First-principles data

* TiNi₂Cu (space group P6₃/mmc): r2SCAN meta-GGA largest local moment 0.21 μ_B, magnetization 0.09 T, spin polarization ratio at the Fermi energy (absolute value) 9 %, magnetic energy difference ΔE = E_other − E_FM (lowest-energy other order) 5 meV per magnetic atom
* AgCu3I4 (space group Pmn21), (100) surface: r2SCAN meta-GGA surface energy per unit area 0.11 J m-2
* RaMgCl₄ (space group I4₁/a): r2SCAN+rVV10 mean atomic volume 29.7 Å3/atom
* CuRhO₂ (space group P6₃/mmc): r2SCAN+U formation enthalpy -0.88 eV/atom
* InGaN₂ (space group P4̄m2): r2SCAN meta-GGA ρ_calc 6.60 g cm⁻³, ΔE vs. competing phases 56 meV/atom, cohesive energy 4.02 eV/atom
* Ti₂Fe₃Zn (space group P3̄m1): r2SCAN meta-GGA modulus of rigidity (G) 64 GPa, Young's modulus of elasticity 164 GPa
* Zn₃Ge₅Te₉ (space group P3m1): r2SCAN+rVV10 ρ_calc 6.06 g cm⁻³, ΔE vs. competing phases 70 meV/atom, cohesive energy 2.96 eV/atom, electronic DOS g(E_F) 0.46 per eV per atom
* Al₄SbSiTe₃ (space group C2/m): HSE06 hybrid DFT calculated direct gap E_g^dir 1.66 eV, bandgap calculated with spin–orbit coupling (SOC) 1.23 eV
* V₃AgZn₂ (space group Cmme), spin-unpolarized: r2SCAN meta-GGA mean atomic volume 14.1 Å3/atom
* Sn₇O₈ (space group P2₁/c): r2SCAN meta-GGA (remark: with spin-orbit coupling) ΔE vs. competing phases 51 meV/atom
* AcCo2Si2 (space group P4/nmm): r2SCAN meta-GGA mean atomic volume 17.1 Å3/atom
* Te₂SO₇ (space group Pmn2₁): HSE06 hybrid DFT calculated direct gap E_g^dir 4.67 eV
* TlSc₃S₅ (space group C2/m): HSE06 hybrid DFT calculated band gap E_g 2.42 eV
* Pt₂SbTe₃ (space group R3̄): r2SCAN meta-GGA net magnetization 0.00 Bohr magnetons per atom
* Pd₃ThS₄ (space group Pm3̄n): r2SCAN meta-GGA bulk modulus K 118 GPa
* ThTe (space group I4₁md): r2SCAN+rVV10 bulk modulus K 84 GPa [experimental value: ThTe (Pm-3m): bulk modulus 102 GPa (high-pressure X-ray diffraction)]